Calculated properties

r²SCAN predicts that a Bi dopant on a Si site in wurtzite-kesterite Cu2ZnSiS4 (on 1 of 4 sublattice sites) has a lattice parameter a of 6.187 Å, a length of lattice vector b of 6.470 Å, a c lattice constant of 9.703 Å, a ⟨d⟩ from the doped site to its 4 NNs of 2.604 Å and a per-atom volume change ΔV/V_0 of 4.284 %. r²SCAN gives ordered In0.25Ga0.25Al0.5N [#38] a lattice parameter a of 3.217 Å, a length of lattice vector b of 6.462 Å and a c lattice constant of 9.132 Å. BLYP gives the Ru-Ir-Ni-Al compound RuIr2NiAl4 [#99] an average DOS within approximately ±0.2 eV of the Fermi level of 0.213 states/eV per atom. HSE06 predicts that CsLiTeBr6 [#149] has a calculated band-gap energy of 3.38 eV. r²SCAN gives a neutral Ge-on-P antisite defect in NaGeP [#186] (relative to the pure elements, supercell of 24 atoms) (remark: doubtful) a formation enthalpy of 1.31 eV. HSE06 predicts that a Sn dopant on a S site (site 1 of 3) in GeS2 [#43] (on 1 of 24 sublattice sites) has a lattice parameter a of 10.91 Å, a length of lattice vector b of 23.19 Å, a c lattice constant of 8.265 Å, a ⟨d⟩ from the doped site to its 2 NNs of 2.773 Å and a per-atom volume change ΔV/V_0 of 0.476 %. PBEsol predicts that MgAg2SiS4(100) [#121] (8.2 Å thick film) has a surface energy σ of 0.88 J/m2. r²SCAN gives a sheet of Mg2Al2S2Se3 a valence band maximum below the vacuum level of 5.06 eV. HSE06 predicts that the (100) face of Sc-Mo-Ga compound Sc2MoGa5 [#107] (15.3 Å thick film) (remark: doubtful: it includes the strain energy of another functional's geometry) has a surface energy σ of 1.33 J/m2. PBEsol gives the (110) face of barium titanium vanadium oxide BaTiV2O8 [#12] (4.7 Å thick film) a calculated minimum direct energy gap of 2.621 eV. r²SCAN gives a Pb dopant on an Al site (site 2 of 2) in gallium aluminum arsenide Ga4Al3As7 [#1] (on 1 of 6 sublattice sites) (remark: doubtful: the moment doesn't fit the electron count, so bands are partly filled on this k-mesh) a total magnetic moment per cell of 0.824 μ_B and a maximum atom-resolved spin moment of 0.096 μ_B. r²SCAN gives a Pb dopant on a Si site in cobalt iron silicide Co2FeSi [#225] (on 1 of 8 sublattice sites) a spin polarization P close to the Fermi level of -14.78 %, a total magnetic moment per cell of 47.95 μ_B and a maximum atom-resolved spin moment of 3.159 μ_B. HISS gives ordered Rb0.5K2.5P(11-20) [#156] (11.3 Å thick film) an electron affinity of 1.88 eV. Measurements on LiSrAs (Pnma) find a volume of 23.13 Å³/atom (295 K, diffraction). WC gives the lithium strontium arsenide LiSrAs [#62] a cell volume per atom of 22.8 A^3/atom. HSE06 predicts that the Pd-Zn-Al compound Pd5Zn4Al [#123] (remark: doubtful: it includes the strain energy of another functional's geometry) has a formation energy per atom of -0.79 eV atom⁻¹. PBEsol predicts that a P dopant on a N site (site 1 of 6) in ordered YSc1.5Al0.5N3 [#6] (on 1 of 12 sublattice sites) has a calculated HOMO-LUMO gap of 0.071 eV.